Calculated properties

Hf2Se3S (Cm), sheet, 3 layers | PBE+rVV10L | electron affinity χ 5.15 eV
ordered Si$_{0.5}$Ge$_{0.5}$O$_2$(1 0 0) surface (Cmmm), 6.1 Å film | PBE | electron affinity χ 5.22 eV
ordered W$_{0.25}$Mo$_{0.75}$N (P$\bar{6}$m2), neutral N vacancy (VN) (next to 6 Mo), 32-atom cell, from the pure elements | r2SCAN | formation energy E$_f$ 1.69 eV
CSi3 (P3m1), (11-20) surface, 6.8 Å film | optB88-vdW | IP 4.72 eV
MnS2 (Pa-3), (001) surface, 5.5 Å film | PBE | work function 4.62 eV
Pb5Se4Te (C2/m), (100) surface, 12.6 Å film | WC | electron affinity χ 3.98 eV
germanium disulfide (P4$_2$/nmc), 2D sheet, 4 layers | PBEsol+D3 (remark: doubtful) | hole effective mass (harmonic mean over directions) 0.675 m_0
alpha-tin monoxide | PBE+D3(BJ) | cell volume per atom 17.5 Å³/atom; vs experimental value: volume 18.13 Å³/atom (296 K, diffraction)
InBNP(11$\bar{2}$0) surface (R3m), 10.2 Å film | HSE06 | electron affinity χ 4.17 eV
3R-molybdenum diselenide (R3m) | PET-OMAD-S+D3(BJ) (machine-learned potential) | cell volume per atom 18.6 Å³/atom
Cu$_5$Ni$_2$ (C2/m) | EAM (force field) | lowest zone-center optical phonon frequency (negative if imaginary) 107.4 1/cm
CdI2-type tin diselenide, 2D sheet, 3 layers | LDA | IP 6.12 eV
Al$_4$GaIn$_2$PAs$_6$ (Cm) | MACE-MPA-0 (machine-learned potential) | ΔH$_f$ -0.40 eV atom⁻¹
Cu2NF (P-4m2), C substituting for N, 25% C | PBE | DOS near E$_F$ (about ±0.4 eV) 0.332 states/eV per atom
CdI2-type platinum dioxide, 2D sheet, 1 layer | r2SCAN+D3(BJ) | energy of cleavage 0.46 J m-2
CuCaP (P6$_3$/mmc), substitutional Ni on the Cu site (NiCu), 1 in 8 | LDA | DOS near E$_F$ (about ±0.4 eV) 0.162 states/eV per atom
Ge$_{11}$Si (P1) | HSE06 | computed widest band gap in the vicinity of the Fermi level 0.835 eV | computed energy of the lowest unoccupied state relative to the highest occupied state 0.835 eV
GaInSc$_2$O$_6$ (P$\bar{3}$m1), neutral Ga-on-Sc antisite defect (GaSc), 30-atom cell | PBEsol | average displacement of first-nearest-neighbor atoms away from the defect site -0.085 Å | largest host-atom relaxation distance 0.114 Å
sodium lanthanum oxide (R$\bar{3}$m) | HSE06@PBE | computed band gap 5.50 eV
rammelsbergite (NiAs2) (Pnnm), (100) surface, 11.8 Å film | PBE | DOS near E$_F$ (about ±0.2 eV) 0.334 states/eV per atom
tin, thin (001)-oriented layer, about 9 Å thick, with As for the outermost Sn | PBEsol | mean distance to the closest neighbouring atom 2.848 Å | height difference Δz between the highest and lowest atoms 6.151 Å | nearest-neighbor distance between a substituted site and the rest of the film 2.665 Å
NaCl-type yttrium bismuthide(0 0 1) surface, 15.8 Å film | PBEsol | work function 4.05 eV
TiMg$_2$GeO$_6$ (R3), substitutional F on the O site (FO) (site 2 of 2), 1 in 24 | PW91 | computed widest band gap in the vicinity of the Fermi level 3.116 eV | computed energy of the lowest unoccupied state relative to the highest occupied state 0.043 eV
MoHfN$_2$ (P$\bar{6}$m2) | PBEsol (remark: doubtful: it includes the strain energy of another functional's geometry) | ΔH$_f$ -1.08 eV atom⁻¹
ordered TiGa$_{0.25}$Al$_{0.75}$ (Pmmm), substitutional Zr on the Ti site (ZrTi), 1 in 16 | PBE | DOS near E$_F$ (about ±0.4 eV) 0.849 states/eV per atom
AlGaCu$_2$O$_4$(11$\bar{2}$0) surface (P$\bar{3}$m1), 5.9 Å film | r2SCAN+D3(BJ)-ATM | surface formation energy 1.40 J m-2
TaMoSe4 (P-6m2), neutral Se-on-Mo antisite, 24-atom cell | PBE | DOS near E$_F$ (about ±0.4 eV) 0.509 states/eV per atom
ordered Ge$_{0.25}$Si$_{0.75}$O$_2$ (Cmmm), neutral Si vacancy (VSi) (site 2 of 2), 24-atom cell, from the pure elements | SevenNet-0 (machine-learned potential) | formation energy E$_f$ 14.29 eV
Ta$_2$YLaO$_8$ (P2), neutral O interstitial (O$_{i}$), 24-atom cell | PBEsol | largest host-atom relaxation distance 1.006 Å
hexagonal La2O3 (P-3m1), neutral Cu interstitial, 30-atom cell, La-rich | PET-OMat-S+D3(BJ) (machine-learned potential) | formation energy E$_f$ 3.67 eV
ordered AlIn₀.₅Ga₀.₅O₃ (R3, #146) | MS2 | m$_e$* 0.30 m_0
W$_3$ZrHf$_2$N$_6$ (P3) | LDA (remark: doubtful: it includes the strain energy of another functional's geometry) | mixing enthalpy with respect to P$\bar{6}$ HfWN$_2$ and P$\bar{6}$ ZrWN$_2$ 3.613 meV/atom